Simulation summary

Formula  Symmetry  System  Theory  Remark  Result  observed
Ti4AgAl5(110) slab  P4/mmm, no. 123  4.0 Å slab  DFT (r2SCAN)  -  DOS near EF (about ±0.2 eV) 1.312 states/eV per atom  -
ordered In0.8Ga0.2As0.8Sb0.2  Imm2, no. 44  neutral Ga antisite on the In site (site 1 of 4), 30 atoms/cell  hybrid DFT (HSE06)  -  calculated occupied-unoccupied gap 0.170 eV  -
Y5RuIr4  P4/mmm  (101) surface, 13.3 Å film  DFT (LDA)  doubtful: it includes the strain energy of another functional's geometry  surface energy 2.36 J/m2  -
In4Ga3Te6Se  P-1, no. 2  neutral Se self-interstitial, 28 atoms/cell  DFT (PBEsol)  -  DOS near EF (about ±0.4 eV) 0.418 states/eV per atom  -
In6Te2Se3S  P3m1, no. 156  Pb substituting for In (site 6 of 6), 1 out of 18  PBEsol+D3  doubtful  net spin magnetic moment per cell 0.240 μ_B; largest local spin magnetic moment μ_spin 0.053 μ_B  -
MgZrIrAl  F-43m, no. 216  -  vdW-DF-cx  -  conduction-band effective mass 1.17 m0  -
U2O2Te(101) slab  I4/mmm, no. 139  7.4 Å slab  DFT (r2SCAN)  -  net spin moment 1.20 μ_B/atom  -
VNiGa  P6_3/mmc, no. 194  neutral Ga antisite on the Ni site, 36-atom supercell, referenced to the pure elements  DFT (PBEsol)  doubtful  ΔEf 0.81 eV  -
ScCoP  Pnma  (010) surface, 7.4 Å film  DFT (r2SCAN)  -  ionisation energy 3.99 eV  -
Ti6ZnGa  P4/mmm, no. 123  neutral Ti vacancy defect (next to 2 Ga, 8 Ti and 2 Zn), 32 atoms/cell  MS1  -  DOS near EF (about ±0.4 eV) 1.137 states/eV per atom  -
SnSe  I4/m  -  hybrid DFT (HSE06)  -  calculated VBM–CBM gap 1.70 eV  SnSe (Pnma): band gap 0.88 eV (polycrystal, 95% dense, UV-Vis-NIR reflectance)
ZnAlGaSe4  Imma, no. 74  -  vdW-DF  -  average volume per atom 24.2 Å3/atom  -
Pt2In3  P-3m1, no. 164  Ir substituting for In (6-fold site), 1 out of 18  DFT (r2SCAN)  -  DOS near EF (about ±0.4 eV) 0.324 states/eV per atom  -
Ca3PdCu(010) slab  P2_1/m, no. 11  8.3 Å slab  HSE12s+SOC  -  calculated VBM–CBM gap 0.00 eV  -
SrY4Pt4  C2/m  -  PET-OMAD-S (machine-learned potential)  -  E_f -1.01 eV per atom  -
HfZr2S4Se2  P3m1, no. 156  vanadium substituting for Hf, 1 out of 4  rVV10  -  substitution energy 2.53 eV  -
monoclinic zirconium molybdate  C2/c, no. 15  Sc substituting for Zr, 1 out of 4  DFT (r2SCAN)  -  net spin magnetic moment per cell 1 μ_B; largest local spin magnetic moment μ_spin 0.141 μ_B  -
ordered Mg0.375Cd0.625S0.75Se0.25  Cm, no. 8  -  hybrid DFT (HSE06)  -  calculated widest gap in the density of states around EF 2.457 eV; calculated occupied-unoccupied gap 2.457 eV  -
MgZrSb(001) slab  I4/mmm, no. 139  22.1 Å slab  hybrid DFT (HSE06)  -  DOS near EF (about ±0.2 eV) 0.452 states/eV per atom  -
NiWP2  P6_3/mmc, no. 194  -  DFT (r2SCAN)  -  E_f -0.51 eV per atom  -
Ag9Al2Sn  P4/mmm, no. 123  Ni substituting for Al, 1 out of 4  DFT (r2SCAN)  -  substitution energy 0.96 eV  -
Cu2ZnSnSeSTe2  Cm, no. 8  -  DFT (r2SCAN)  -  crystal density 5.641 g/cc; mean nearest-neighbor separation 2.421 Å; mean interatomic distance between selenium and its 4 nearest neighbouring atoms 2.520 Å; mean interatomic distance between sulfur and its 4 nearest neighbouring atoms 2.369 Å  -
LaRhP  P6_3/mmc, no. 194  As substituting for P, 1 out of 8  r²SCAN-L  doubtful: the cell isn't fully relaxed  DOS near EF (about ±0.4 eV) 0.765 states/eV per atom  -
Fe3Co3Ni  P1  Ga substituting for Co (next to 4 Co, 6 Fe and 4 Ni), 1 in 12  DFT (r2SCAN)  -  DOS near EF (about ±0.4 eV) 0.602 states/eV per atom; near-EF spin polarization -54.35 %; net spin magnetic moment per cell 55.32 μ_B; largest local spin magnetic moment μ_spin 2.835 μ_B  -
Sc5Bi4Se(001) slab  I4/mmm, no. 139  14.6 Å slab  DFT (PBEsol)  -  surface energy 0.59 J/m2  -
Ta5Pt  C2/m  (110) surface, 12.7 Å film  DFT (r2SCAN)  -  workfunction 3.73 eV  -
Bi3AsSe2  C2/c, no. 15  -  DFT (PBEsol)  -  DOS near EF (about ±0.4 eV) 0.521 states/eV per atom  -
ordered ZnS0.75Se0.25  Pmc2_1, no. 26  Ga substituting for Zn (site 2 of 4), 1 out of 16  DFT (LDA)  doubtful: it includes the strain energy of another functional's geometry  substitution energy 1.37 eV  -
PrCo2B2  I4/mmm  (101) surface, 9.9 Å film  DFT (PBEsol)  -  largest local spin magnetic moment μ_spin 2.017 μ_B  -
BV2  P-3m1, no. 164  -  WC  -  calculated VBM–CBM gap 0.00 eV  -
TiMo5Al2  R-3m, no. 166  Zn substituting for Al, 1 out of 8  hybrid DFT (HSE06)  doubtful: it includes the strain energy of another functional's geometry  substitution energy 1.20 eV  -
MgIn12Sn3  P4/mmm, no. 123  neutral Sn vacancy defect (site 1 of 2), 32-atom supercell, referenced to the pure elements  DFT (PBEsol)  -  ΔEf 0.48 eV  -